Computed values

PBEsol predicts that AlBN2 (#160) (-0.8% biaxial strain in the (0001) plane) has an elastic constant C33 of 693.3 GPa, an elastic constant C44 of 118.1 GPa, an energy relative to the unstrained structure of 1.973 meV per atom, an average in-plane stress (tensile positive) of -4.777 GPa, a Poisson's ratio (Voigt–Reuss–Hill average) of 0.266 and a longitudinal sound velocity vl (polycrystalline) of 11.70 km s⁻¹.

PBEsol predicts that CrW (#221) has a DOS within ~0.4 eV of EF of 0.563 states/eV per atom, a G_VRH of 137.4 GPa, a polycrystalline Young's modulus (Hill) of 358.4 GPa, a Γ-point frequency of the computational cell's topmost phonon branch of 306.4 cm⁻¹, a ΔE_mix vs. Im-3m Cr and Im-3m W of 31.22 meV per atom and a Poisson's ratio (Voigt–Reuss–Hill average) of 0.304.

PBEsol predicts that lonsdaleite Si (at 4 GPa) has a lattice parameter a of 3.773 Å, a c of 6.244 Å, a mass density of 2.423 g cm⁻³, an avg. NN distance rNN of 2.317 Å, a shortest Si nearest-neighbour distance of 2.317 Å and a longest Si bond length in the first coordination shell of 2.333 Å. In the lab, Si (diamond cubic, Fd-3m) at ambient pressure shows a density of 2329 kg/m³ (298 K). In the lab, Si (δ, hP4, P63/mmc) at ambient pressure shows a = 3.8, c = 6.28 Å (metastable, decompressed from β-Si).

GFN1-xTB (tight binding) gives 3C-SiC (at 3 GPa) an electron effective mass m* of 0.42 m0. Experiment gives SiC (zincblende, F-43m) at ambient pressure an electron mass of 0.31 m_e.

PBE gives AlSb (F-43m) (-3% biaxial strain in the (110) plane) a calculated minimum direct band gap of 1.296 eV. Experimentally, unstrained AlSb (F-43m) has a smallest direct gap of 2.22 eV (300 K).

PBEsol gives rocksalt NbC (+0.75% uniaxial strain along [001]) a mass density of 7.868 g cm⁻³, an avg. NN distance rNN of 2.222 Å, a shortest Nb nearest-neighbour distance of 2.222 Å, a longest Nb bond length in the first coordination shell of 2.242 Å and a mean lateral strain ε_lat of -0.113 %. Experimentally, unstrained NbC (Fm-3m) has a density of 7780 kg/m³ (298 K).

PBEsol gives CuAl3 (#221) (remark: without LO-TO splitting) a highest-frequency Γ mode without LO–TO splitting of 340 cm⁻¹.

HSE06 gives MgZnSe2 (#156) a calculated minimum direct band gap of 2.805 eV.

PBEsol predicts that pyrite FeS2 (Pa-3) (at 10 GPa) has a Poisson's ratio (Voigt–Reuss–Hill average) of 0.201, a longitudinal sound velocity vl (polycrystalline) of 9.090 km s⁻¹, a polycrystalline shear wave velocity of 5.561 km s⁻¹ and an elastic Debye temperature θD of 798.3 K. When FeS2 (Pa-3) at ambient pressure is measured, the Debye temperature is 645 K (calorimetric, from T^3 region of heat capacity). When FeS2 (pyrite, Pa-3) at ambient pressure is measured, the Poisson's ratio is 0.15, the longitudinal speed of sound is 8.1 km/s and the transverse speed of sound is 5.18 km/s.

PBEsol gives fluorite CdF2 (#225) (-3% uniaxial strain along [001]) (remark: doubtful) a Tr(κL)/3 at 300 K of 4.217 W/mK, a lattice contribution to the thermal conductivity normal to the c axis at 300 K of 4.185 W/mK, a c-axis component of the lattice thermal conductivity tensor at 300 K of 4.282 W/mK and a lattice thermal conductivity (κxx + κyy + κzz)/3 at 300 K with one isotope per element of 4.229 W/mK. As measured, unstrained CdF2 (Fm-3m) has a thermal conductivity of 4.4 W/(m K) (300 K, steady-state longitudinal heat flow) and a thermal conductivity of 4.3 W/(m K) (300 K).

PBEsol predicts that CaBGeH (#156) has a B0 of 80 GPa.

PET-MAD-S 1.6+D3(BJ) (machine-learned potential) gives rocksalt CaO (#225) (+1.6% uniaxial strain along [111]) an energy relative to the unstrained structure of 1.934 meV per atom and a σ (uniaxial, tension positive) of 2.933 GPa.